Calculated properties

## GaFeO3 (Pm-3m, no. 221)
DFT-PBEsol results
crystal density: 5.801 g cm⁻³
nearest-neighbor distance averaged over all atoms: 1.990 Å
a-axis length: 3.676 Å
mean distance d_avg of the 12 nearest atoms from the Ga site: 2.600 Å
experiment: GaFeO3 (phase not stated): density = 5.53 g/cm³ (Ga(2-x)Fe(x)O3 with x about 1, orthorhombic)

## TaMo3C4 (Pm-3m)
DFT-PBEsol results
crystal density: 10.35 g cm⁻³
nearest-neighbor distance averaged over all atoms: 2.180 Å
a-axis length: 4.360 Å
mean distance d_avg of the 6 nearest atoms from the Mo site: 2.180 Å

## CdMnTe2 (C2/m, no. 12)
DFT-PBE results
crystal density: 6.642 g cm⁻³
nearest-neighbor distance averaged over all atoms: 2.905 Å
a-axis length: 7.312 Å
b lattice parameter: 4.154 Å
c-axis length: 7.349 Å
lattice parameter β (conventional cell): 108.8 deg

## LuSi (Cmcm, no. 63)
DFT-r2SCAN results
remark: doubtful
crystal density: 8.503 g cm⁻³
nearest-neighbor distance averaged over all atoms: 2.665 Å
a-axis length: 4.139 Å
c-axis length: 3.745 Å
mean distance d_avg of the 7 nearest atoms from the Lu site: 2.918 Å
experiment: density = 8.461 g/cm³ (X-ray), a = 4.15, c = 3.75 Å (on the paper's own axes)

## TiCoNiAg (P4mm)
DFT-PBE results
crystal density: 8.318 g cm⁻³
nearest-neighbor distance averaged over all atoms: 2.551 Å
a-axis length: 3.043 Å
c-axis length: 5.895 Å
mean distance d_avg of the 14 nearest atoms from the Ag site: 2.838 Å

## TaNbC2 (C2/m, no. 12), ordered R-3m structure
DFT-PBE results
crystal density: 11.02 g cm⁻³
nearest-neighbor distance averaged over all atoms: 2.231 Å

## L12 Pd3Pt
DFT-PBE results
crystal density: 13.94 g cm⁻³
nearest-neighbor distance averaged over all atoms: 2.788 Å
a-axis length: 3.943 Å
mean distance d_avg of the 12 nearest atoms from the Pd site: 2.788 Å

## MnFePd2 (I-4m2, no. 119)
DFT-PBE results
remark: not the ground state
crystal density: 9.284 g cm⁻³
nearest-neighbor distance averaged over all atoms: 2.688 Å
a-axis length: 3.801 Å
c-axis length: 8.012 Å
mean distance d_avg of the 12 nearest atoms from the Pd site: 2.737 Å

## normal spinel Zn2SnO4 (Fd-3m, no. 227)
DFT-PBE results
crystal density: 6.203 g cm⁻³
nearest-neighbor distance averaged over all atoms: 2.038 Å
a-axis length: 8.756 Å
mean distance d_avg of the 6 nearest atoms from the Zn site: 2.130 Å
experiment: density = 6.393 g/cm³ (spinel, X-ray density), a = 8.65 Å (H1_1 (spinel type), diffraction)

## Y2CuO4 (I4/mmm)
DFT-PBEsol results
crystal density: 5.998 g cm⁻³
nearest-neighbor distance averaged over all atoms: 2.092 Å
a-axis length: 3.826 Å
c-axis length: 11.55 Å
mean distance d_avg of the 4 nearest atoms from the Cu site: 1.913 Å
experiment: a = 3.86, c = 11.72 Å (powder, X-ray diffraction)

## wurtzite MgTe
DFT-PBE results
crystal density: 3.660 g cm⁻³
a-axis length: 4.607 Å
experiment: density = 3.85 g/cm³ (wurtzite), a = 4.53, c = 7.34 Å (wurtzite)

## Co (Fm-3m), -0.5% biaxial strain in the (110) plane
DFT-PBE results
crystal density: 9.079 g cm⁻³
nearest-neighbor distance averaged over all atoms: 2.472 Å
shortest Co–neighbor distance in the first coordination shell: 2.472 Å
longest Co bond length in the first coordination shell: 2.493 Å
relative change in the (110) interplanar spacing: 0.345 %
experiment: unstrained Co (fcc, Fm-3m): density = 8.8 g/cm³ (298 K)

## RuCu2Al (F-43m)
DFT-PBE results
crystal density: 8.135 g cm⁻³
nearest-neighbor distance averaged over all atoms: 2.567 Å
a-axis length: 5.928 Å
mean distance d_avg of the 8 nearest atoms from the Ru site: 2.567 Å

## ThPd2Ge2 (I4/mmm, no. 139)
DFT-r2SCAN results
crystal density: 10.36 g cm⁻³
nearest-neighbor distance averaged over all atoms: 2.652 Å
a-axis length: 4.312 Å
c-axis length: 10.18 Å
mean distance d_avg of the 4 nearest atoms from the Pd site: 2.525 Å

## Co3IrSi4 (R3)
DFT-PBE results
crystal density: 8.589 g cm⁻³
nearest-neighbor distance averaged over all atoms: 2.345 Å
a-axis length: 6.403 Å
c-axis length: 7.862 Å
mean distance d_avg of the 13 nearest atoms from the Ir site: 2.622 Å

## Ge3Sn3N8 (Imm2)
DFT-PBE results
crystal density: 6.786 g cm⁻³
nearest-neighbor distance averaged over all atoms: 2.018 Å
a-axis length: 6.168 Å
b lattice parameter: 6.229 Å
c-axis length: 8.740 Å
d_avg (Sn site to first-shell neighbours): 2.142 Å

## LiNbSO (P222_1, no. 17)
DFT-PBE results
crystal density: 3.809 g cm⁻³
nearest-neighbor distance averaged over all atoms: 2.109 Å

## KYHf2Te6 (Amm2, no. 38)
DFT-PBEsol results
crystal density: 5.936 g cm⁻³
nearest-neighbor distance averaged over all atoms: 2.908 Å
a-axis length: 11.04 Å
b lattice parameter: 7.885 Å
c-axis length: 8.038 Å
d_avg (Te site to first-shell neighbours): 2.899 Å

## NbSnSSe3 (P3m1)
r2SCAN+rVV10 results
crystal density: 5.747 g cm⁻³
nearest-neighbor distance averaged over all atoms: 2.631 Å
a-axis length: 3.569 Å
c-axis length: 25.18 Å
mean distance d_avg of the 6 nearest atoms from the Sn site: 2.679 Å

## PbBi2Te4 (I-4m2)
DFT-PBE results
crystal density: 7.258 g cm⁻³
nearest-neighbor distance averaged over all atoms: 3.143 Å
a-axis length: 6.380 Å
c-axis length: 12.77 Å
mean distance d_avg of the 6 nearest atoms from the Pb site: 3.215 Å
experiment: PbBi2Te4 (trigonal, R-3m): density = 7.92 g/cm³

## HfZr3S4O4 (Cmmm, no. 65)
DFT-PBE results
crystal density: 5.149 g cm⁻³
nearest-neighbor distance averaged over all atoms: 2.255 Å
a-axis length: 6.849 Å
b lattice parameter: 8.850 Å
c-axis length: 6.857 Å
d_avg (Zr site to first-shell neighbours): 2.145 Å

## WTaS2Se2 (P3m1, no. 156)
PBE+D3(BJ) results
crystal density: 8.415 g cm⁻³
nearest-neighbor distance averaged over all atoms: 2.489 Å
a-axis length: 3.291 Å
c-axis length: 24.69 Å
mean distance d_avg of the 6 nearest atoms from the Ta site: 2.490 Å

## TaSbSe5 (Cmmm, no. 65), P = 20 GPa
DFT-PBE results
crystal density: 6.701 g cm⁻³
nearest-neighbor distance averaged over all atoms: 2.433 Å
mean distance d_avg of the 2 nearest atoms from the Se site: 2.468 Å

## rock-salt PbS, initial symmetry R3m
DFT-PBEsol results
crystal density: 7.730 g cm⁻³
nearest-neighbor distance averaged over all atoms: 2.951 Å
a-axis length: 5.902 Å
shortest Pb nearest-neighbor distance: 2.951 Å
experiment: density = 7.597 g/cm³, a = 5.935 Å

## TiScO3 (R3c)
DFT-PBEsol results
crystal density: 4.314 g cm⁻³
nearest-neighbor distance averaged over all atoms: 1.999 Å
a-axis length: 5.194 Å
c-axis length: 13.92 Å
mean distance d_avg of the 6 nearest atoms from the Sc site: 2.124 Å

## CuI2 (P4_2/nmc, no. 137)
r2SCAN+D3(BJ) results
crystal density: 5.488 g cm⁻³
nearest-neighbor distance averaged over all atoms: 2.535 Å
a-axis length: 3.960 Å
c-axis length: 12.25 Å
mean distance d_avg of the 4 nearest atoms from the Cu site: 2.535 Å

## Cu3As (P6_3/mmc, no. 194)
DFT-PBEsol results
crystal density: 8.181 g cm⁻³
nearest-neighbor distance averaged over all atoms: 2.393 Å
a-axis length: 4.135 Å
c-axis length: 7.279 Å
d_avg (Cu site to first-shell neighbours): 2.622 Å
experiment: Cu3As (hexagonal): density = 7.85 g/cm³

## TiNbCN (R3m)
DFT-r2SCAN results
crystal density: 6.638 g cm⁻³
nearest-neighbor distance averaged over all atoms: 2.160 Å
a-axis length: 3.081 Å
c-axis length: 15.23 Å
mean distance d_avg of the 6 nearest atoms from the Nb site: 2.211 Å

## SnGeSi2Se8 (Imm2, no. 44)
DFT-PBEsol results
crystal density: 5.237 g cm⁻³
nearest-neighbor distance averaged over all atoms: 2.446 Å
a-axis length: 8.644 Å
b lattice parameter: 8.650 Å
c-axis length: 7.458 Å
mean distance d_avg of the 3 nearest atoms from the Se site: 2.555 Å

## TaMoS2Se2 (P3m1, no. 156)
PBE+D3(BJ) results
crystal density: 7.183 g cm⁻³
nearest-neighbor distance averaged over all atoms: 2.477 Å
a-axis length: 3.290 Å
c-axis length: 12.31 Å
mean distance d_avg of the 6 nearest atoms from the Ta site: 2.517 Å

## InHF (F-43m, no. 216)
DFT-PBE results
crystal density: 5.090 g cm⁻³
nearest-neighbor distance averaged over all atoms: 2.426 Å
a-axis length: 5.603 Å
mean distance d_avg of the 8 nearest atoms from the In site: 2.426 Å

## SiGe (P-6m2, no. 187)
DFT-PBE results
crystal density: 3.802 g cm⁻³
nearest-neighbor distance averaged over all atoms: 2.419 Å
a-axis length: 3.946 Å
c-axis length: 13.05 Å
mean distance d_avg of the 4 nearest atoms from the Ge site: 2.449 Å